DFT results

At the PBE level, Ge1 Li4 S4 in Cmcm shows an atomic volume of 19.0 Å^3/atom. Experiment gives Ge1 Li4 S4 (Pnma) a volume of 18.59 Å³/atom (diffraction).